Simulation summary

With DFT-LDA, we obtain for ZrPdHg2 (space group P4/mmm) a DOS within ~0.2 eV of EF of 0.924 states/eV per atom. Calculations on LaRhIn4Si2 (space group P4/mmm) with r²SCAN+SOC yield a volume per atom of 22.2 Å^3/atom. Calculations on C38H22 (space group P2_1/c) (at 2 gigapascals) with rVV10 (remark: doubtful: the cell isn't fully relaxed) yield a volume per atom of 9.2 Å^3/atom. Experimentally, C38H22 (P21/c) at ambient pressure has a volume of 10.64 Å³/atom (173 K, diffraction). With DFT-LDA, we obtain for Ba2Ca2ZnCu (space group Pm) (on the lattice of Ba2Ca2ZnCd) (remark: doubtful: it relaxed to a cell whose proportions differ from the given one's by over 8%) a DOS within ~0.2 eV of EF of 0.937 states/eV per atom. With r²SCAN, we obtain for TiVNi2Si4 (space group P4/mmm) (P4/mmm-type order, 67% pairs of dissimilar atoms) a volume per atom of 12.1 Å^3/atom. Calculations on CoPdNi (space group Imm2) (-0.8% equibiaxial strain in (001)) with GGA-PBEsol yield a magnetization M of 0.93 μ_B/atom. Calculations on RuSe2 (space group P6_3/mmc) with r²SCAN (remark: doubtful: it includes the strain energy of another functional's geometry) yield an energy relative to the pyrite phase of 347.7 meV atom⁻¹. Calculations on Nb3TeS5 (space group P31m) with DFT-LDA yield a DOS within ~0.2 eV of EF of 0.618 states/eV per atom. With SevenNet-0 (machine-learned potential), we obtain for Re3Pt12Cu (space group P4/mmm) a bulk modulus of 266 GPa. With vdW-DF-cx, we obtain for Cs2HfClBr5 (space group I4mm) (remark: doubtful) a directional harmonic mean hole mass ⟨1/mh*⟩⁻¹ of 1.150 mₑ. Calculations on W2Mo2CrN5 (space group P3m1) (at 5 gigapascals) with GGA-PBEsol yield a DOS within ~0.4 eV of EF of 0.614 states/eV per atom. Calculations on C6Cl2N2S4 (space group P2_1/c) (at 4 gigapascals) with r²SCAN+D3(BJ) (remark: without LO-TO splitting) yield a maximum zone-center phonon frequency (no LO-TO splitting) of 1582 cm⁻¹. With HSE12, we obtain for CCl3F3Si (space group C2/m) (at 1.5 gigapascals) a theoretical minimum direct band gap of 8.274 eV. With GGA-PBEsol, we obtain for SrAg2GeS3Se (space group P1) a theoretical E_gap of 0.19 eV. Calculations on LiNi2IO6 (space group R3) with HSE yield a unit cell dimension a of 5.097 angstrom, a cell parameter along the c axis of 14.02 angstrom, a density of 5.485 g/cm³ and a mean nearest-neighbor separation of 1.916 angstrom. Calculations on In7AsSb6 (space group I-4m2) with PET-OMAD-S (machine-learned potential) yield an E_form of -0.09 eV per atom. Calculations on ordered CuIn0.5Al0.5Se2 (space group C2) with HSE (remark: doubtful: it includes the strain energy of another functional's geometry) yield a relative energy E_rel (reference: I-42m ordering) of -2.615 meV atom⁻¹. With SevenNet-0 (machine-learned potential), we obtain for Ca3WO6 (space group P2_1/c) (+1.5% equibiaxial strain in (100)) an E(ε) − E(0) of 3.762 meV atom⁻¹ and a direction-averaged in-plane stress σip (positive for tension) of 2.983 GPa. With r²SCAN, we obtain for TiCr2NbO8 (space group C222) (at 1.5 gigapascals) a unit cell dimension a of 5.372 angstrom, a lattice constant b of 9.463 angstrom, a cell parameter along the c axis of 5.362 angstrom, a density of 4.541 g/cm³, a mean nearest-neighbor separation of 1.924 angstrom and a minimum first-shell distance around O of 1.895 angstrom. With PET-OMat-S (machine-learned potential), we obtain for Pr2Zr2O5S2 (space group I4/mmm) (+3% equibiaxial strain in (001)) an E(ε) − E(0) of 18.59 meV atom⁻¹ and a direction-averaged in-plane stress σip (positive for tension) of 5.365 GPa. With MACE-MPA-0+D3(BJ) (machine-learned potential), we obtain for C4H4Cl2HgN2 (space group C2/c) a bulk modulus of 17 GPa. Calculations on Nb2WAl (space group P4/mmm) with optPBE-vdW yield a bulk modulus of 178 GPa. With DFT-LDA, we obtain for P2Te3 (space group C2/m) a volume per atom of 25.2 Å^3/atom. With GGA-PBEsol, we obtain for CaZnO2 (space group Pmmn) (+2.4% (001) biaxial strain, out-of-plane dimension fixed) a CBM effective mass of 0.29 mₑ.